Simulation summary

Experiment gives Tl2CdSnTe4 (I-42m) a volume of 32.02 Å³/atom (175 K, diffraction). We ran r²SCAN+rVV10 on Tl2CdSnTe4 in I-42m and found that its mean atomic volume is 32.7 Å³ per atom.
Experiment gives LiBeAs (P4/nmm) a volume of 14.57 Å³/atom (diffraction). When tetragonal LiBeAs in P4/nmm, No. 129 is calculated with DFT (r2SCAN), the mean atomic volume is 14.4 Å³ per atom.
In experiments on K2TiF6 (P-3m1), the volume is 14.63 Å³/atom (diffraction). We ran r²SCAN+rVV10 on K2TiF6 in P-3m1 and found that its mean atomic volume is 13.9 Å³ per atom.
We ran r²SCAN+rVV10 on cubic Cs$_2$AgLuBr$_6$ in Fm-3m, No. 225 and found that its mean atomic volume is 33.9 Å³ per atom.
When cubic Zn$_3$BeTe$_4$ in P-43m, No. 215 is calculated with r²SCAN+rVV10, the mean atomic volume is 26.6 Å³ per atom.
We ran DFT (PBEsol) on L21 ScPd$_2$Al and found that its mean atomic volume is 15.7 Å³ per atom.
We ran DFT (r2SCAN) on orthorhombic CeCoGe$_2$ in Cmcm, No. 63 and found that its mean atomic volume is 18.5 Å³ per atom.
In experiments on KZnP (P63/mmc), the volume is 24.48 Å³/atom (diffraction). When hexagonal KZnP in P6$_3$/mmc, No. 194 is calculated with DFT (r2SCAN), the mean atomic volume is 24.1 Å³ per atom.
Experiment gives CsPbBr3 (Pm-3m) a volume of 40.45 Å³/atom (diffraction). We ran r²SCAN+rVV10 on cubic perovskite cesium lead tribromide and found that its mean atomic volume is 40.7 Å³ per atom.